{"formula": "B2 MnNi", "xc": "r²SCAN", "bulk modulus B_0 [GPa]": 151}
{"formula": "monoclinic cesium chromium chloride (CsCrCl3)", "sg": "C2/c", "xc": "r²SCAN+U fit to orders", "Curie-Weiss temperature from energy mapping [K]": -155, "mean-field Néel temperature T_N from energy mapping [K]": 149}
{"formula": "tetragonal calcium iron nitride (Ca2FeN2)", "sg": "I4/mmm", "xc": "r²SCAN", "magnetic moment [μB per atom]": 0.00}
{"formula": "tetragonal RbSrBi intermetallic", "sg": "P4/nmm", "xc": "DD-RSH-CAM with spin-orbit coupling", "calculated bandgap [eV]": 1.23}
{"formula": "rhombohedral potassium gold selenide (K3AuSe2)", "sg": "R-3c", "measured": "volume 34.49 Å³/atom (diffraction)", "xc": "r²SCAN+rVV10", "mean atomic volume [A^3/atom]": 34.0}
{"formula": "orthorhombic rubidium silver sulfide (RbAgS)", "sg": "Pnma", "xc": "HSE06", "calculated bandgap [eV]": 3.21}
{"formula": "HfSn(PO4)2", "sg": "P1", "xc": "PBE", "magnetic moment [μB per atom]": 0.00}
{"formula": "orthorhombic lithium gallium phosphide (Li3GaP2)", "sg": "Cmce", "xc": "r²SCANh", "formation enthalpy [eV per atom]": -0.77}
{"formula": "Na2CuTe2", "sg": "I4/mmm", "xc": "r²SCAN+rVV10", "density [g/cc]": 4.65, "energy relative to competing phases [meV per atom]": 90, "cohesive energy [eV per atom]": 2.89}
{"formula": "monoclinic Mn2O2(SeO4)", "sg": "C2", "xc": "r²SCAN+U+rVV10", "formation enthalpy [eV per atom]": -1.42}
{"formula": "xenotime-type LaPO4", "xc": "r²SCAN", "minimum eigenvalue of the hole effective-mass tensor [m₀]": 2.90, "hole effective mass in the heaviest direction [m₀]": 7.58, "hole density-of-states effective mass [m₀]": 5.84, "splitting between the top two valence bands at the VBM [eV]": 0.45, "closest approach in energy of the top valence band to the next lower band around the VBM [eV]": 0.00, "absolute VBM offset between spin channels [eV]": 0.00}
{"formula": "orthorhombic nickel palladium oxide (Ni2PdO4)", "sg": "Cmmm", "xc": "r²SCAN+U", "density [g/cc]": 6.40}
{"formula": "CsSrCuC4", "sg": "Cm", "xc": "r²SCAN", "mean atomic volume [A^3/atom]": 24.6}
{"formula": "monoclinic KAsSe2", "sg": "Cc", "xc": "HSE06", "calculated bandgap [eV]": 2.29}
{"formula": "orthorhombic rubidium strontium calcium chloride (RbSrCaCl5)", "sg": "Fmmm", "xc": "r²SCAN+rVV10", "formation enthalpy [eV per atom]": -2.71}
{"formula": "Sr4NiRe2O12", "sg": "R-3m", "measured": "volume 12.41 Å³/atom (diffraction)", "xc": "r²SCAN+U", "mean atomic volume [A^3/atom]": 12.4}
{"formula": "rhombohedral He2NiO2", "sg": "R-3m", "xc": "r²SCAN+rVV10", "mean atomic volume [A^3/atom]": 12.6}
{"formula": "orthorhombic lithium thallium oxide (LiTlO2)", "sg": "Pmc21", "xc": "r²SCANh", "calculated bandgap [eV]": 1.57}
{"formula": "monoclinic FeNbO4", "sg": "P2/c", "xc": "r²SCAN+U", "formation enthalpy [eV per atom]": -2.47}
{"formula": "rhombohedral CsGeCl3", "sg": "R3m", "xc": "HSEsol", "formation enthalpy [eV per atom]": -1.37}
{"formula": "RbAu3Se2", "sg": "P-3m1", "measured": "volume 28.17 Å³/atom (diffraction)", "xc": "PBEsol", "mean atomic volume [A^3/atom]": 28.0}
{"formula": "tetragonal rubidium niobium nitride (RbNbN2)", "sg": "P41212", "xc": "PBE", "magnetic moment [μB per atom]": 0.00}
{"formula": "Ga3O4F", "sg": "P-3", "xc": "r²SCAN+rVV10", "bulk modulus B_0 [GPa]": 121}
{"formula": "trigonal lithium aluminum hydride (LiAlH4)", "sg": "P3121", "xc": "r²SCAN", "calculated minimum direct energy gap [eV]": 6.09}
{"formula": "trigonal PoTe2", "sg": "P-3m1", "xc": "r²SCAN+rVV10", "calculated monolayer E_g,dir − E_g [eV]": 0.13, "isolated-layer ionization energy IE (work function if metallic) [eV]": 5.67, "vacuum potential step across an isolated monolayer [eV]": 0.00, "calculated band gap shift of the free-standing single layer relative to the bulk [eV]": 0.70, "areal magnetization of an isolated monolayer [μB per nm²]": 0}
{"formula": "hexagonal La2AgAl3 intermetallic", "sg": "P6/mmm", "xc": "r²SCAN", "bulk modulus B_0 [GPa]": 62}
{"formula": "hexagonal BAs", "sg": "P63mc", "measured": "BAs (zincblende, F-43m): density 5.22 g/cm³ (300 K)", "xc": "r²SCAN", "density [g/cc]": 5.21, "energy relative to competing phases [meV per atom]": 22, "cohesive energy [eV per atom]": 4.63}
{"formula": "orthorhombic cesium sodium aluminum arsenide (Cs2NaAlAs2)", "sg": "Ibam", "xc": "PBE", "density [g/cc]": 3.96, "energy relative to competing phases [meV per atom]": -54, "cohesive energy [eV per atom]": 2.55}
{"formula": "orthorhombic lithium lanthanum manganese antimonide (LiLa3MnSb4)", "sg": "I212121", "xc": "r²SCAN", "current spin polarization P (maximized over direction) [%]": 0.0, "maximal altermagnetic spin-splitting energy [eV]": 0.00, "average altermagnetic (AM) splitting of opposite-spin bands [eV]": 0.000, "energy by which the lowest altermagnetic ordering is favored over its best non-AM competitor [meV per magnetic atom]": -7.5}
{"formula": "cubic La2MgAl intermetallic", "sg": "Fm-3m", "xc": "r²SCAN", "magnetic moment [μB per atom]": 0.00}
{"formula": "hexagonal potassium gold sulfide (KAu3S2)", "sg": "P63/mmc", "xc": "HSEsol", "magnetic moment [μB per atom]": 0.00}
{"formula": "orthorhombic zirconium nickel silicide (Zr2Ni3Si4)", "sg": "Cmce", "xc": "r²SCAN", "mean atomic volume [A^3/atom]": 13.5}